DFT results

When VNiPt2 in I4/mmm is calculated with r2SCAN, the average volume per atom is 14 A^3/atom. When ReTeSeCl4 in I-4 is calculated with r2SCAN+rVV10, the average volume per atom is 28 A^3/atom. We ran r2SCAN on La2NiPaS5 (lanthanum nickel protactinium sulfide) in Cmc21 and found that its average volume per atom is 22 A^3/atom. We ran r2SCAN+rVV10 on C9H11ClCu2O10 in Cmcm and found that its average volume per atom is 11 A^3/atom. When Ni5In3 intermetallic in Cmmm is calculated with r2SCAN, the average volume per atom is 14 A^3/atom. We ran r2SCAN on Ag6In2Sn intermetallic in P-1 and found that its average volume per atom is 19 A^3/atom. We ran r2SCAN on La2RhPt3Ge4 (lanthanum rhodium platinum germanide) in P-4m2 and found that its average volume per atom is 19 A^3/atom. We ran r2SCAN on Th2Zn17-type Gd2Co17 and found that its average volume per atom is 13 A^3/atom. As measured, it has a volume of 13.01 Å³/atom (diffraction).